Calculated properties

With DFT-PBEsol, we obtain for 9R-barium ruthenate (-1.6% [0001] uniaxial strain) a lowest zone-center optical phonon frequency (negative if imaginary) of 45.77 1/cm.

Calculations on ScLa₃O (Pm3̄m, no. 221) with DFT-r2SCAN yield a DOS near E_F (about ±0.2 eV) of 0.861 states/eV per atom, a Hill shear modulus of 31.70 GPa, a Young's modulus E in the Hill approximation of 80.45 GPa, a second-order elastic constant C11 of 92.69 GPa, a second-order elastic constant C12 of 40.69 GPa and a second-order elastic constant C44 of 36.19 GPa.

Calculations on Ba2Zn3CdO6 (C2) with r²SCAN+D3(BJ)-ATM yield a mean electronic dielectric constant ε_∞ of 4.477 and a long-wavelength index of refraction (isotropic average) of 2.116.

With DFT-PBEsol, we obtain for In2Ga2AlSb5 (R3m) a K_0 of 47 GPa.

With DFT-r2SCAN, we obtain for InGa2N2As (P3m1) (+2.4% biaxial strain in the (10-10) plane) a DOS near E_F (about ±0.2 eV) of 0.098 states/eV per atom, an E_strain of 12.17 meV atom⁻¹ and an average in-plane normal stress (+ tensile, − compressive) of 4.637 GPa.

With DFT-PBEsol, we obtain for Bi₂K₂O₂SSe (P4mm, no. 99) (remark: doubtful: it includes the strain energy of another functional's geometry) an E_f of -0.8 eV per atom.

Calculations on Ir₃CoSb₄Te₄ (R3, no. 146) ((0001) plane strained biaxially by -2.4%) with DFT-HSE06 yield an out-of-plane strain normal to (0001) of 1.481 %.

With DFT-PBEsol, we obtain for CrIr3 (Pm-3m) (-0.75% biaxial strain in the (110) plane) (remark: without LO-TO splitting) a highest Γ-point phonon frequency of 196 1/cm.

With PET-MAD-S 1.6 (machine-learned potential), we obtain for HfZr₃CN₃ (Amm2, no. 38) a volume of 12 Å³/atom.

Calculations on ZnTiSc₂C (P4/mmm, no. 123) with rVV10 yield a DOS near E_F (about ±0.2 eV) of 0.816 states/eV per atom.

With DFT-PBEsol, we obtain for Hg₃ZnS₄ (Amm2, no. 38) (remark: without LO-TO splitting) a highest Γ-point phonon frequency of 301 1/cm.

With DFT-r2SCAN, we obtain for Heusler SnRu₂Zr ((001) plane strained biaxially by -0.5%) a lowest zone-center optical phonon frequency (negative if imaginary) of 186.5 1/cm.

Calculations on PdFe₂ (Fd3̄m, no. 227) with DFT-PBEsol yield a total magnetic moment per atom of 1.6 μ_B/atom.

With SevenNet-0 (machine-learned potential), we obtain for Nb2WMo (Fm-3m) a longitudinal acoustic velocity (polycrystalline average) of 5.018 km s⁻¹, an isotropic aggregate V_S of 1.812 km s⁻¹ and a Debye temperature derived from elastic moduli of 238.2 K.

Calculations on Ni₂Mo (Cmcm, no. 63) with SevenNet-l3i5 (machine-learned potential) yield a K_0 of 242 GPa.

Calculations on Ti2AgGa (Fm-3m) with r²SCAN+rVV10 yield an E_f of -0.2 eV per atom.

Calculations on Sr₃BaSbBr₅ (Imm2, no. 44) ((010) plane strained biaxially by -2.4%) with DFT-PBEsol yield a lowest zone-center optical phonon frequency (negative if imaginary) of 35.04 1/cm.

With DFT-HSE06, we obtain for Al₂PSb (R3m, no. 160) a calculated band-gap energy of 1.1 eV.

Calculations on 3C-silicon carbide ((110) plane strained biaxially by +1%) with GFN1-xTB (tight binding) yield a volume of 11 Å³/atom. Experiment gives unstrained SiC (F-43m) a volume of 10.35 Å³/atom (diffraction).

With DFT-r2SCAN, we obtain for ruthenium aluminide (RuAl) (P4/mmm, no. 123) a ρ of 8.015 g/cc, a mean nearest-neighbour (NN) spacing of 2.583 angstrom, a lattice constant a of 2.986 angstrom, a lattice parameter c of 2.976 angstrom and an avg. NN distance at the Ru site (4 neighbors) of 2.583 angstrom. Experimentally, RuAl (B2, Pm-3m) has a density of 7.95 g/cm³.

With r²SCAN+D4, we obtain for Al₃GaZn₂O₈ (R3̄m, no. 166) (remark: doubtful) a harmonic mean of the directional hole effective masses of 0.915 mₑ.

Calculations on Lu₃C₂ (P3̄m1, no. 164) with DFT-HSE06 yield a lowest zone-center optical phonon frequency (negative if imaginary) of 68.31 1/cm.

With DFT-r2SCAN, we obtain for Ge2Sn4Se5Te (P3m1) (-1.5% biaxial strain in the (11-20) plane) (remark: without LO-TO splitting) a highest Γ-point phonon frequency of 181 1/cm.

Calculations on KLi2As (R3m) with DFT-r2SCAN yield an E_f of -0.7 eV per atom.

Calculations on Ga₃AlAs₂Bi₂ (Pmm2, no. 25) with optB88-vdW yield a calculated band-gap energy of 0.0 eV.

Calculations on Al₂Au₂ZrHf (Amm2, no. 38) with DFT (LDA) (remark: doubtful: it includes the strain energy of another functional's geometry) yield a mixing energy relative to ZrAuAl and HfAuAl in the P6̄m2 structure of -13.06 meV atom⁻¹.

With DFT-r2SCAN, we obtain for rock-salt strontium oxide (Fm3̄m, no. 225) (+1.5% [001] uniaxial strain) a lowest zone-center optical phonon frequency (negative if imaginary) of 181.6 1/cm.

With DFT-r2SCAN, we obtain for indium niobate (InNbO₄) (P2/c, no. 13) a highest zone-center phonon frequency of the computed cell of 807.1 1/cm.

Calculations on β-tungsten ((001) plane strained biaxially by +1.5%) with DFT-PBEsol (remark: without LO-TO splitting) yield a highest Γ-point phonon frequency of 253 1/cm.

Calculations on TlCsGeCl₅Br (Imm2, no. 44) with DFT-r2SCAN yield a calculated band-gap energy of 2.1 eV.

With DFT-HSE06, we obtain for In₂GaLaO₆ (R3̄, no. 148) a lowest zone-center optical phonon frequency (negative if imaginary) of 102.7 1/cm.

Calculations on PbAgCs₂F₆ (Fm3̄m, no. 225) with DFT-PBEsol yield a lowest zone-center optical phonon frequency (negative if imaginary) of 49.89 1/cm.